| Compound | Space group | Case | measured | Functional | Remark | Result |
|---|---|---|---|---|---|---|
| O1 Sb2 Te2 | - | freestanding sheet, -0.75% equibiaxial in-plane strain | - | HSE06@PBE | - | electron affinity 3.54 eV |
| orthorhombic Mg1 O3 Zn2 | #44 | ε_[010] = +1%, uniaxial | Mg1 O3 Zn2 (alloy, P63mc): band gap 3.99 eV (film, optical transmission) | vdW-DF | - | calculated smallest direct gap 1.811 eV |
| LiMgN | Pnma | -4.5% biaxial strain in the (100) plane | unstrained LiMgN (alloy, Fm-3m): band gap 3.3 eV | PBE0@PBE | - | calculated smallest direct gap 3.958 eV |
| monoclinic O4 Si1 Ti1 | #4 | - | - | GGA-PBE | doubtful: it includes the strain energy of another functional's geometry | energy of formation -2.92 eV/atom |
| hexagonal Al3 C4 Ti2 | #194 | cell parameters taken from Hf2Al3C4 | - | r2SCAN meta-GGA | - | calculated band gap 0.00 eV |
| As3AlB2N6 | Cm | on the lattice of Ga3AlB2N6 | - | r2SCAN meta-GGA | - | mean distance to the nearest neighbour 1.684 Å; mean distance from the As site to its 3 nearest neighbours 1.898 Å |
| monoclinic Al3 B1 N6 Sc2 | #8 | - | - | GGA-PBEsol | - | density 3.438 g/cm³; mean distance to the nearest neighbour 1.810 Å; lattice constant a 11.39 Å; lattice constant b 3.147 Å; lattice constant c 7.287 Å; β of the conventional cell 100.9 ° |
| monoclinic Mn1 O6 W1 Y1 | #15 | - | - | PBE+U | - | largest spin moment on one atom 3.850 μB |
| Sn3Ti3P8 | P-6 | at 1 GPa | - | GGA-PBEsol | - | density 3.882 g/cm³; mean distance to the nearest neighbour 2.432 Å; mean distance from the Ti site to its 4 nearest neighbours 2.416 Å |
| rhombohedral In1 N4 Sc1 Y2 | #160 | - | - | GGA-PBEsol | without LO-TO splitting | top optical phonon 586 cm-1 |
| cubic In1 Nb6 Pb1 | #200 | -3% equibiaxial strain in (001) | - | GGA-PBEsol | - | density of states within about 0.2 eV of the Fermi level 1.192 states/eV per atom; energy relative to the unstrained cell 27.80 meV/atom; mean in-plane stress, positive in tension -9.279 GPa |
| BaAlGaO3Br2 | P-62c | - | - | GGA-PBEsol | - | energy of formation -2.18 eV/atom |